1. Nb2MnTe4 (C2/m), parallel spins: WC largest spin moment on one atom 3.690 μB
2. Sr2Au2CoO2Se2 (I4/mmm): hybrid DFT (HSE06) largest spin moment on one atom 2.632 μB
3. FePtO4 (Imm2): hybrid DFT (HSE06) largest spin moment on one atom 1.763 μB
4. pyrochlore Lu2V2O7, at 8 gigapascals: LAK largest spin moment on one atom 0.999 μB; vs lab value: Lu2V2O7 (Fd-3m) at ambient pressure: ordered moment 0.95 μB (powder, for V, 5 K, SQUID saturation moment per V)
5. layered perovskite Rb2NiF4, up-up-down spin configuration: hybrid DFT (HSE06) largest spin moment on one atom 1.807 μB, energy relative to the parallel start 0.012 meV per Ni atom
6. MnPtBi2O8 (Cmmm): hybrid DFT (HSE06) largest spin moment on one atom 3.277 μB
7. MoTiTe4 (P2/m), keeping the HfTiTe4 lattice: hybrid DFT (HSE06) largest spin moment on one atom 2.240 μB
8. MnZnSc4Se8 (F-43m): DFT (PBEsol) largest spin moment on one atom 4.047 μB
9. ZnCrSi4O10 (P4/ncc): hybrid DFT (HSE06) largest spin moment on one atom 3.327 μB
10. Ca3CoO (Pm-3m), parallel spins: PBEsol+SOC largest spin moment on one atom 1.330 μB, largest orbital moment on one atom, in size 0.169 μB
11. NiAg2Mn2O6 (R3): r2SCAN+rVV10 largest spin moment on one atom 2.838 μB
12. Fe (Fm-3m), uniaxially strained by +1.5% along [111], zero transverse strain: DFT-LDA (remark: doubtful) largest spin moment on one atom 0.000 μB; vs lab value: unstrained Fe (fcc, Fm-3m): ordered moment 0.7 μB (for Fe, metastable fcc phase)
13. BaTi2AlO6 (Cm), +2% strain applied along the [001] axis: TM largest spin moment on one atom 0.711 μB
14. MoPO5 (C2/c), at 4 GPa: PBEsol+SOC largest spin moment on one atom 0.842 μB, largest orbital moment on one atom, in size 0.051 μB
15. MnCoCl3I (P1): DFT (PBEsol) (remark: not the ground state) largest spin moment on one atom 4.279 μB
16. VSn2PtS8 (P-3m1), spins ferromagnetic: vdW-DF largest spin moment on one atom 1.283 μB
17. SrCuFe2F8 (Cmmm): DFT (r2SCAN) largest spin moment on one atom 3.929 μB
18. ZnMn2TiO6 (R3), -0.75% equibiaxial strain in (0001): revPBE0 largest spin moment on one atom 4.319 μB
19. LiMgFeO3 (Imm2), uniaxially strained by +1.5% along [001], zero transverse strain: hybrid DFT (HSE06) largest spin moment on one atom 4.167 μB
20. CuSO4 (I-4): revTPSS largest spin moment on one atom 0.654 μB; vs lab value: CuSO4 (Pnma): ordered moment 1 μB (powder, for Cu, neutron diffraction)
21. CrNi2Te4 (C2/m): hybrid DFT (HSE06) (remark: doubtful) largest spin moment on one atom 3.108 μB
22. EuPtGe3 (I4mm): LDA (VWN) largest spin moment on one atom 6.692 μB
23. Pr2Zr2O5S2 (I4/mmm), at 7.5 gigapascals: TASK largest spin moment on one atom 1.834 μB
24. CuMn2Se4 (Fd-3m), spins parallel: DFT (PBEsol) largest spin moment on one atom 2.610 μB, density of states within about 0.4 eV of the Fermi level 0.651 states/eV per atom, spin polarisation near the Fermi level -35.71 %
25. VInSbF6 (P3), 120° magnetic spiral: rev-vdW-DF2 largest spin moment on one atom 2.587 μB, energy relative to the parallel start 0.124 meV per V atom
26. C4H12Br4FeN (F-43m): rVV10 largest spin moment on one atom 3.673 μB, Poisson's ratio (Hill average) 0.293
27. V3Se4 (P-1), +1.5% strain applied along the [001] axis: DFT (r2SCAN) (remark: doubtful: it relaxed to a cell whose proportions differ from the given one's by over 8%) largest spin moment on one atom 2.369 μB, energy relative to the unstrained cell 1.298 meV/atom, uniaxial stress, positive in tension 1.492 GPa
28. Ti4IrCo (P4/mmm), [100]–[001] shear strain: +3.6%: vdW-DF (remark: doubtful) largest spin moment on one atom 0.295 μB
29. PbMnZnF6 (P312): B3LYP largest spin moment on one atom 4.616 μB
30. BaOsF6 (R-3m), at 5 gigapascals: DFT-LDA largest spin moment on one atom 1.527 μB
31. Ba2MnO3 (P-3m1), at 16 gigapascals: DFT (PBEsol) largest spin moment on one atom 4.033 μB
32. PbMoF6 (I4/m): LAK largest spin moment on one atom 1.707 μB